MACE-MPA-0 (machine-learned potential) run on rhombohedral LuBiSc2O6 (space group R32, no. 155) (remark: without LO-TO splitting) finished: top optical phonon = 651 cm-1
MACE-MPA-0 (machine-learned potential) run on trigonal Pb3SiGe4 (space group P3m1, no. 156), under uniaxial strain of +0.75% in the [1-100] direction finished: energy relative to the unstrained cell = 0.249 meV/atom, uniaxial stress, positive in tension = 0.360 GPa
DFT-PBEsol run on rhombohedral ScZnGaO4 (space group R3m, no. 160), with the lattice vectors of ScZnInO4 finished: mean distance to the nearest neighbour = 2.042 Å, mean distance from the Ga site to its 6 nearest neighbours = 2.167 Å
PBE+D3(BJ) run on orthorhombic ordered W0.75Mo0.25Se2 (space group Pmm2, no. 25), (010) plane strained biaxially by +1.5% finished: hole mass (harmonic mean over directions) = 0.797 m_e, energy relative to the unstrained cell = 6.021 meV/atom, mean in-plane stress, positive in tension = 3.257 GPa
revPBE run on monoclinic SrZrNi4P4 (space group C2/m, no. 12), under 3 GPa finished: density of states within about 0.2 eV of the Fermi level = 0.323 states/eV per atom
DFT-r2SCAN run on orthorhombic TiWO5 (space group Pmc21, no. 26) finished: hole mass (harmonic mean over directions) = 3.969 m_e
DFT-PBEsol run on trigonal Cs2MnNiI6 (space group P-3m1, no. 164) finished: largest spin moment on one atom = 4.525 μB
DFT-PBEsol run on fluorite-type magnesium fluoride finished: bulk modulus = 113 GPa; vs experimental value: MgF2 (P42/mnm): bulk modulus = 99.1 GPa
PET-OMat-S (machine-learned potential) run on In8SeSTe6 (space group Cmm2) finished: energy of formation = -0.34 eV/atom
PBEsol+D3 run on cubic perovskite cesium germanium bromide (remark: doubtful: the gap is so narrow that the bands may be inverted) finished: hole mass (harmonic mean over directions) = 0.025 m_e
DFT-PBEsol run on indium phosphide (InP) (remark: without LO-TO splitting) finished: top optical phonon = 296 cm-1; vs experimental value: highest zone-centre phonon = 302 cm⁻¹ (zinc blende, confocal micro-Raman)
mBJ run on orthorhombic RuPdGe2 (space group Pmn21, no. 31), (100) plane strained biaxially by -0.75% finished: calculated band gap = 0.00 eV
PBE0 run on tetragonal Cu2HgSiSe4 (space group I-4, no. 82) finished: calculated smallest direct gap = 1.887 eV
WC run on tetragonal Mg2Ni (space group I4/mcm, no. 140), under 20 GPa finished: density of states within about 0.4 eV of the Fermi level = 0.363 states/eV per atom
DFT-PBEsol run on WMo2 (space group P-3m1), +2.4% uniaxial strain along [0001] finished: calculated band gap = 0.00 eV
DFT-PBEsol run on hexagonal TaW2N3 (space group P-6m2, no. 187), under uniaxial strain of +2% in the [0001] direction finished: lattice constant a = 2.863 Å, lattice constant c = 17.56 Å, density = 15.74 g/cm³, mean distance to the nearest neighbour = 2.194 Å, shortest distance from N to its first shell of neighbours = 2.168 Å, longest distance from N to its first shell of neighbours = 2.245 Å
DFT-r2SCAN run on hcp Hf (space group P63/mmc) finished: volume = 22.2 Å³/atom; vs experimental value: volume = 22.38 Å³/atom (diffraction)
SevenNet-l3i5 (machine-learned potential) run on tetragonal ordered SrZr0.5Hf0.5O3 (space group P4mm, no. 99) (remark: without LO-TO splitting) finished: top optical phonon = 745 cm-1
optB88-vdW run on rhombohedral TaAsBr (space group R3m, no. 160), under 1 GPa finished: volume = 21.5 Å³/atom
DFT-r2SCAN run on tetragonal iridium oxide (IrO2) (space group P42/mnm, no. 136), under uniaxial strain of -2% in the [001] direction finished: lattice constant a = 4.520 Å, lattice constant c = 3.099 Å, density = 11.76 g/cm³, mean distance to the nearest neighbour = 1.958 Å, shortest distance from Ir to its first shell of neighbours = 1.958 Å, longest distance from Ir to its first shell of neighbours = 1.983 Å; vs experimental value: unstrained IrO2 (P42/mnm): density = 11.7 g/cm³; unstrained IrO2 (rutile, P42/mnm): a = 4.499, c = 3.153 Å (300 K, synchrotron powder XRD)
DFT (LDA) run on ZrSi7C8 (space group P3m1) finished: calculated band gap = 0.90 eV
DFT-PBEsol run on BiSbSeTe2, freestanding sheet (remark: doubtful) finished: ionization energy = 5.13 eV
DFT-PBE run on Co3Te4 (space group Fd-3m), +2% biaxial strain in the (001) plane (remark: doubtful) finished: energy relative to the unstrained cell = 5.942 meV/atom
B3LYP run on rhombohedral Tl3AsS3 (space group R3m, no. 160), +6.75% shear, axes [0001] and [11-20] finished: calculated smallest direct gap = 1.845 eV